{"formula": "PbHg3SSe3", "sg": "P3m1", "xc": "optB88-vdW", "remark": "doubtful: the gap is so narrow that the bands may be crossed or inverted", "theoretical min. direct gap [eV]": 0.113}
{"formula": "strontium hafnium selenide", "sg": "#63", "xc": "EV93", "electron band mass [m₀]": 0.28}
{"formula": "Ru2RhNi2Ga5", "sg": "#166", "case": "under uniaxial strain of -1% in the [0001] direction", "xc": "PET-OMat-S (machine-learned potential)", "volume per atom [A^3/atom]": 13.3}
{"formula": "SrBi2O6", "sg": "#162", "case": "at p = 2.5 GPa", "xc": "MS-PBEl", "volume per atom [A^3/atom]": 16.2, "lab value": "SrBi2O6 (P-31m) at ambient pressure: volume = 15.77 Å³/atom (diffraction)"}
{"formula": "AgInSn", "sg": "#12", "xc": "hybrid DFT (HSE06)", "density of states within about 0.2 eV of the Fermi energy [states/eV per atom]": 0.417}
{"formula": "MnFeHfSi2", "sg": "#119", "xc": "DFT (PBEsol)", "magnetization M [Bohr magnetons per atom]": 0.59}
{"formula": "AlGaSSe2", "sg": "#44", "xc": "PET-OMat-S (machine-learned potential)", "relative energy vs. Pmm2 ordering [meV/atom]": 0.219}
{"formula": "In3Al4AsBi6", "sg": "#160", "case": "under uniaxial strain of +1.6% in the [0001] direction", "xc": "DFT (PBEsol)", "theoretical band-gap energy [eV]": 0.00}
{"formula": "ZnHfO3", "sg": "#148", "xc": "hybrid DFT (HSE06)", "theoretical min. direct gap [eV]": 6.033}
{"formula": "La3Ni2Ge2", "sg": "#71", "xc": "hybrid DFT (HSE06)", "theoretical band-gap energy [eV]": 0.00}
{"formula": "Pd5PbAs", "sg": "#123", "xc": "DFT (r2SCAN)", "volume per atom [A^3/atom]": 16.8}
{"formula": "Sb2Se2Te", "sg": "R3m", "case": "+0.75% shear strain between [11-20] and [1-100]", "xc": "PET-OMat-S+D3(BJ) (machine-learned potential)", "energy relative to the unstrained structure [meV/atom]": 0.129, "σ_shear [GPa]": 0.194}
{"formula": "In3Au2Co2Sb3", "sg": "P3m1", "xc": "DFT (r2SCAN)", "C33 [GPa]": 117.1, "C44 [GPa]": 27.19, "ν (Hill average)": 0.367, "polycrystalline longitudinal sound velocity [km s⁻¹]": 3.582, "polycrystalline transverse sound velocity [km s⁻¹]": 1.643, "Debye characteristic temperature from elastic data [K]": 199.9}
{"formula": "Ba2SnAl", "sg": "R3m", "xc": "DFT (r2SCAN)", "crystallographic density D_x [g/cc]": 3.986, "average distance from each atom to its closest neighbor [Å]": 3.108, "a [Å]": 4.629, "c lattice constant [Å]": 28.31, "average distance from the Sn site to its 3 nearest neighbors [Å]": 2.775}
{"formula": "Ti3Ni4", "sg": "#148", "case": "at p = 9 GPa", "xc": "DFT (PBEsol)", "density of states within about 0.4 eV of the Fermi energy [states/eV per atom]": 0.864}
{"formula": "Rh3Te2", "sg": "#155", "xc": "PET-OMat-S (machine-learned potential)", "C44 [GPa]": 26.87, "ν (Hill average)": 0.379, "polycrystalline longitudinal sound velocity [km s⁻¹]": 3.947, "polycrystalline transverse sound velocity [km s⁻¹]": 1.741, "Debye characteristic temperature from elastic data [K]": 213.8}
{"formula": "ordered Ba0.5Sr0.5AsO3", "sg": "#8", "xc": "DFT (r2SCAN)", "formation enthalpy [eV atom⁻¹]": -2.16}
{"formula": "ordered Ga0.2Al0.8P0.2As0.8", "sg": "#44", "xc": "HLE17", "electron band mass [m₀]": 0.15}
{"formula": "RbCuSe", "sg": "#194", "xc": "DFT (LDA)", "volume per atom [A^3/atom]": 24.1}
{"formula": "TaRh2B4", "sg": "#71", "xc": "hybrid DFT (HSE06)", "bulk modulus B [GPa]": 328}
{"formula": "U2Ir2Sn", "sg": "#127", "xc": "DFT (PBEsol)", "volume per atom [A^3/atom]": 20.1}
{"formula": "Mo2VReTe8", "sg": "#44", "case": "biaxially strained by +1% in the (010) plane", "xc": "rev-vdW-DF2", "theoretical min. direct gap [eV]": 0.662}
{"formula": "ordered KLi2Sb0.5As0.5", "sg": "#25", "case": "biaxially strained by +0.75% in the (001) plane", "xc": "DFT (r2SCAN)", "a [Å]": 4.628, "unit cell dimension b [Å]": 6.948, "c lattice constant [Å]": 6.360, "crystallographic density D_x [g/cc]": 2.457, "average distance from each atom to its closest neighbor [Å]": 2.816, "minimum first-shell coordination distance d_min of K [Å]": 3.381}
{"formula": "B2 NiTi", "case": "at p = 16 GPa", "xc": "DFT (r2SCAN)", "remark": "doubtful: two programs disagree under PBEsol", "real refractive index (589 nm)": 2.131}
{"formula": "Sr3Ag2Zn2P4", "sg": "#164", "case": "biaxially strained by +2.4% in the (10-10) plane", "xc": "LAK", "density of states within about 0.4 eV of the Fermi energy [states/eV per atom]": 0.047}
{"formula": "CdSn2Se2Te", "sg": "#139", "xc": "DFT (r2SCAN)", "remark": "doubtful: it includes the strain energy of another functional's geometry", "formation enthalpy [eV atom⁻¹]": -0.39}
{"formula": "TaIrCo4", "sg": "#216", "case": "biaxially strained by -1.5% in the (001) plane", "xc": "DFT (LDA)", "remark": "doubtful", "magnetocrystalline anisotropy energy (MAE, easy axis positive) [meV/atom]": -0.004, "magneto-crystalline anisotropy energy (MAE) per volume (positive values favour an easy axis) [MJ/m³]": -0.060, "orbital magnetic moment of the most magnetic element [Bohr magnetons]": 0.036, "energy relative to the unstrained structure [meV/atom]": 7.929, "mean in-plane stress (negative in compression) [GPa]": -7.828}
{"formula": "ordered Pb2CdTe0.5S0.5Se2", "sg": "#5", "xc": "hybrid DFT (HSE06)", "a [Å]": 7.473, "unit cell dimension b [Å]": 12.80, "c lattice constant [Å]": 7.454, "crystallographic density D_x [g/cc]": 7.613, "average distance from each atom to its closest neighbor [Å]": 2.874, "∠(a, c) of the conventional cell [degrees]": 110.6}
{"formula": "CoRhH6", "sg": "#148", "xc": "optPBE-vdW", "reciprocal of the direction-averaged inverse hole effective mass [m₀]": 1.189}
{"formula": "Co2SeS", "sg": "P-3m1", "xc": "DFT (r2SCAN)", "density of states within about 0.4 eV of the Fermi energy [states/eV per atom]": 0.719}
{"formula": "ZrSe3", "sg": "P21/m", "xc": "r²SCAN+D3(BJ)", "strong-absorption onset (α = 10 μm⁻¹) [eV]": 1.710, "optical reflectivity at a wavelength of 589 nm [%]": 32.11, "real refractive index (589 nm)": 3.491, "k at 589 nm": 0.633, "real refractive index (193 nm)": 1.686, "k at 193 nm": 2.188}
{"formula": "MnFe7", "sg": "#139", "xc": "MEAM (force field)", "lowest ω_opt(Γ) (< 0 if imaginary) [cm⁻¹]": 148.6}